Q: What does rev-vdW-DF2 give for a sheet of Ge2SSe?
A: The electron affinity is 3.44 eV.

Q: What does DFT-r2SCAN give for NaPO$_3$ (space group R3m)?
A: The hole mass (harmonic mean over directions) is 2.241 m_e.

Task: estimate the PET-OMat-S (machine-learned potential) result for ZrWN$_2$ (space group P$\bar{6}$) ((0001) biaxial strain, ε = -1%).
Answer: energy relative to the unstrained cell 4.252 meV/atom and mean in-plane stress, positive in tension -5.815 GPa

Task: estimate the rigid-ion Morse (force field) result for ZrTiO4 (space group Cmmm).
Answer: volume 11.6 Å³/atom

Q: What does DFT-PBEsol give for Li$_4$CuAsF$_3$ (space group P6/mmm) (external pressure of 3 GPa)?
A: The density of states within about 0.2 eV of the Fermi level is 0.435 states/eV per atom.

Q: What does r2SCAN+rVV10 give for Ge$_2$Ti$_2$Te$_5$ (space group P$\bar{3}$m1)?
A: The density of states within about 0.2 eV of the Fermi level is 0.697 states/eV per atom.

Q: What does BLYP give for willemite-II Si$_3$N$_4$ ((111) biaxial strain, ε = -1.5%)?
A: The volume is 9.8 Å³/atom.
When unstrained Si3N4 (P63/m) is measured, the volume is 10.40 Å³/atom (295 K, diffraction).

Task: estimate the DFT-PBE result for IrSn$_2$ (space group Fm$\bar{3}$m) (external pressure of 1 GPa).
Answer: density of states within about 0.2 eV of the Fermi level 0.420 states/eV per atom and mean Fermi velocity 7.769 10⁵ m/s

Task: estimate the PET-MAD-S 1.6 (machine-learned potential) result for V$_2$Se$_5$ (space group I4/mmm).
Answer: volume 34.0 Å³/atom

Q: What does DFT-PBEsol give for Hf$_3$Pt (space group P6$_3$/mmc)?
A: The lattice constant a is 5.919 Å, the lattice constant c is 5.048 Å, the density is 15.84 g/cm³, the mean distance to the nearest neighbour is 2.892 Å, the shortest distance from Pt to its first shell of neighbours is 2.960 Å and the longest distance from Pt to its first shell of neighbours is 3.019 Å.

Q: What does DFT-PBE give for KRu2S6 (space group Fd-3m) (at 8 GPa)?
A: The density of states within about 0.4 eV of the Fermi level is 0.810 states/eV per atom.

Q: What does DFT-r2SCAN give for Cd$_2$SSe (space group I2$_1$2$_1$2$_1$) ((001) biaxial strain, ε = -1%)?
A: The hole mass (harmonic mean over directions) is 0.302 m_e, the energy relative to the unstrained cell is 0.898 meV/atom and the mean in-plane stress, positive in tension is -0.452 GPa.

Task: estimate the RPBE result for Cr$_3$B$_4$ (space group Immm) ((001) biaxial strain, ε = +2%).
Answer: density of states within about 0.2 eV of the Fermi level 0.738 states/eV per atom

Task: estimate the DFT-PBE result for FeCr$_2$CSn (space group P4/mmm).
Answer: density 7.918 g/cm³, mean distance to the nearest neighbour 2.121 Å, lattice constant a 3.971 Å, lattice constant c 3.865 Å and mean distance from the Cr site to its 2 nearest neighbours 1.985 Å

Task: estimate the PBE+D3(BJ) result for AlB$_5$N$_6$ (space group R32).
Answer: volume 9.5 Å³/atom

Task: estimate the rev-vdW-DF2 result for B2 ScCd (space group Pm$\bar{3}$m).
Answer: elastic constant C44 59.03 GPa, Poisson's ratio (Hill average) 0.300, longitudinal speed of sound in a polycrystal 4.364 km/s, transverse speed of sound in a polycrystal 2.332 km/s and elastic Debye temperature 277.5 K